First-principles data

Calculations on the (110) surface of MgY₂Ag [P4/mmm, #123] (10.4 Å thick) with HSE06 yield a density of states within about 0.2 eV of the Fermi level of 0.804 states/eV per atom.
Calculations on CsCaMnCl₆ [C2, #5] with r2SCAN+rVV10 (remark: doubtful: it includes the strain energy of another functional's geometry) yield an energy of formation of -2.08 eV per atom.
Calculations on the (110) surface of InGaAsSb [P4mm, #99] (10.8 Å thick) with PBEsol yield a surface energy of 0.27 J/m².
With PBEsol, we obtain for Sc₂IrRhPt₂Zn₂ [P4̄m2, #115] a volume of 14.9 Å³ per atom.
Calculations on breathing pyrochlore CuInCr₄S₈ with HISS yield a largest spin moment on one atom of 2.960 μB. As measured, it has an ordered moment of 2.54 μB (A-site ordered spinel (breathing pyrochlore), for Cr, 2 K, powder neutron diffraction).
With HSE06, we obtain for the (010) surface of Sr₃RuC₄ [C2/m, #12] (3.7 Å thick) an ionization potential of 2.16 eV.
With PET-OMat-S (machine-learned potential), we obtain for a neutral Au-on-Ag antisite (Au_Ag) (site 2 of 2) in PdAu₁₂Ag₃ [P4/mmm, #123] (relative to the pure elements, supercell of 32 atoms) a defect formation energy of 0.20 eV.
Calculations on ZrTi2Mo [P4/mmm] with HSE06 yield a density of states within about 0.4 eV of the Fermi level of 1.103 states/eV per atom.
With HSE06, we obtain for a film, in (101) orientation, of Mg₂Pt₄Pd₂B (parent-cubic {111} orientation, thickness of about 9 Å, with replacement of the outermost magnesium by silver) a work function of 5.07 eV.
Calculations on MgGeAsP [I212121] with LDA yield a theoretical band gap of 1.16 eV.
Calculations on a neutral Te-on-Cu antisite (site 2 of 3) in Cu6NbWTe8 [P-4m2] (32-atom cell, from the pure elements) with r2SCAN yield a defect formation energy of 2.17 eV.
Calculations on a nanosheet of HfTiS₄ [C2/m, #12] (1 monolayer) with HSE06+D3 yield a mean distance to the nearest neighbour of 2.446 Å, a height between the outermost atoms of 2.872 Å, a lattice constant a of 3.514 Å and a lattice constant b of 6.084 Å.
With HSE06, we obtain for a neutral missing Nb atom (v_Nb) (site 4 of 6) in TaNb₆C₃N₄ [Cm, #8] (cell size N_atoms = 42) a density of states within about 0.4 eV of the Fermi level of 0.294 states/eV per atom.
With PET-OMat-S (machine-learned potential), we obtain for CoAu₅In₄ [Cm, #8] a lowest optical phonon at the zone centre (negative if imaginary) of 18.07 cm⁻¹.
With HSE06, we obtain for Mg₃CdZnS₃Se₂ [Cm, #8] a density of 3.494 g/cm³, a mean distance to the nearest neighbour of 2.451 Å, a lattice constant a of 13.56 Å, a lattice constant b of 4.073 Å, a lattice constant c of 9.996 Å and a β of the conventional cell of 119.6 °.
Calculations on the (001) surface of LaPtAl [Pnma, #62] (3.9 Å thick) with HSE06 (remark: doubtful: it includes the strain energy of another functional's geometry) yield a surface energy of 0.97 J/m².
With LDA, we obtain for SnGa₄S₇ [Pc, #7] (remark: doubtful: it includes the strain energy of another functional's geometry) an energy of formation of -0.72 eV per atom.
Calculations on the (100) surface of Pd₅Au [C2/m, #12] (9.0 Å thick) with EAM (force field) yield a surface energy of 1.40 J/m².
Calculations on a neutral missing Mg atom (v_Mg) in MgZn₃Se₄ [P4̄3m, #215] (cell size N_atoms = 32) with HISS (remark: doubtful) yield a net spin moment of the cell of 0.250 μB and a largest spin moment on one atom of 0.041 μB.
Calculations on the (110) surface of Fe₂HfF₈ [I4̄2m, #121] (10.4 Å thick) with r2SCAN+rVV10 yield a net moment of 0.73 μB per atom.
Calculations on Pd₂MgAl [P4/mmm, #123] with optB88-vdW yield a density of states within about 0.4 eV of the Fermi level of 0.357 states/eV per atom.
With r2SCAN+rVV10, we obtain for Sn substituting for Pt in Pt3In7 [Im-3m] (1 in 12) a density of states within about 0.4 eV of the Fermi level of 0.228 states/eV per atom.
Calculations on a neutral missing Se atom (v_Se) (site 3 of 3) in CoCr₂SSe₃ [P1, #1] (cell size N_atoms = 28) with PBEsol+DMFT yield a largest lasting moment of a d shell in the paramagnet of 3.550 μB and a largest instantaneous moment of a d shell of 3.748 μB.
Calculations on the (112̄0) surface of KCd₂Zn₂As₃ [R3̄m, #166] (10.5 Å thick) with HSE06 yield a theoretical band gap of 0.86 eV.